First-principles data

According to DFT (r2SCAN), CsVF3 in Pm-3m has a largest local magnetic moment (spin contribution) of 2.463 μB.

At the optB86b-vdW+U level, monoclinic FeRbTe$_2$ in C2/c, No. 15 shows a largest local magnetic moment (spin contribution) of 3.551 μB.

According to r2SCAN+D3(BJ), orthorhombic ordered CuSn$_{0.5}$Ge$_{0.5}$O$_3$ in Pmm2, No. 25 (remark: not the ground state) has a largest local magnetic moment (spin contribution) of 0.703 μB.

According to mTASK, cubic F$_3$InV in Pm$\bar{3}$m, No. 221 has a largest local magnetic moment (spin contribution) of 2.807 μB.

At the WC level, Fr2MoCuI6 in Fm-3m (at 1 GPa) (remark: not the ground state) shows a largest local magnetic moment (spin contribution) of 2.294 μB.

At the SOGGA11 level, NiSr2BaO4 in C2/c, No. 15 (at 7.5 GPa) shows a largest local magnetic moment (spin contribution) of 1.270 μB.

At the DD-RSH-CAM level, orthorhombic Br$_4$O$_4$Sc$_3$V in Fmm2, No. 42 (at 3 GPa) shows a largest local magnetic moment (spin contribution) of 1.688 μB.

According to DFT (LDA), triclinic FeHO$_2$ in P1, No. 1 has a largest local magnetic moment (spin contribution) of 3.878 μB. Experiment gives FeHO2 (Pnma) an ordered moment of 3.64 μB (for Fe, at 65 K, by neutron diffraction, on a powder).

At the HISS level, monoclinic Ni$_2$O$_7$PTa in Cm, No. 8 (remark: not the ground state) shows a largest local magnetic moment (spin contribution) of 1.785 μB.

According to HSE12s, 1T-vanadium ditelluride (-4.5% biaxial strain in the (0001) plane, other dimensions held) has a largest local magnetic moment (spin contribution) of 1.923 μB.

At the PBEsol+U level, orthorhombic O$_4$SnV in Cmmm, No. 65 shows a largest local magnetic moment (spin contribution) of 1.037 μB.

According to MS0, trigonal CGd$_2$N$_2$O$_2$ in P$\bar{3}$m1, No. 164 has a largest local magnetic moment (spin contribution) of 6.825 μB.

According to AM05+U, monoclinic Cu$_2$NiO$_4$Si in P2/m, No. 10 (-1.6% uniaxial strain along [001]) has a largest local magnetic moment (spin contribution) of 1.741 μB, a ΔE vs. the undeformed cell of 1.900 meV atom⁻¹ and a uniaxial normal stress (compression negative) of -3.546 GPa.

At the hybrid DFT (HSE06) level, orthorhombic Ag$_2$BaS$_4$V in I222, No. 23 shows a largest local magnetic moment (spin contribution) of 0.991 μB.

At the TASK level, orthorhombic cuprous chromite in Cmcm, No. 63 (at 6 GPa) shows a largest local magnetic moment (spin contribution) of 2.967 μB. Measurements on CuCrO2 (R-3m) at ambient pressure find an ordered moment of 2.8 μB (single crystal, for Cr, 5 K, neutron diffraction).

At the rMS-RPBEl level, orthorhombic copper metasilicate in Pmma, No. 51 (+3% uniaxial strain along [010]) (remark: not the ground state) shows a largest local magnetic moment (spin contribution) of 0.697 μB.